TiNbAl<sub>6</sub> in #12, Ga<sub>Al</sub> (next to 8 Al, 1 Nb and 3 Ti), 1 in 18
functional: DFT (PBE)
density of states within about 0.4 eV of the Fermi level: 0.314 states/eV per atom

Sr<sub>2</sub>Ir<sub>3</sub>O<sub>8</sub> in #166
functional: SevenNet-0 (machine-learned potential)
energy of formation: -1.5 eV/atom

B27 titanium monosilicide
functional: DFT (PBE)
energy of formation: -0.8 eV/atom
experimental value: formation enthalpy = -143 kJ/mol (mass spectrometry)

MgO in Fm-3m, (110) surface, 4.5 Å film
functional: PBEsol+D3(BJ)
remark: doubtful: it includes the strain energy of another functional's geometry
surface energy: 2.9 J/m2
experimental value: MgO (Fm-3m): mean surface energy = 1 J/m² (298 K, in vacuum)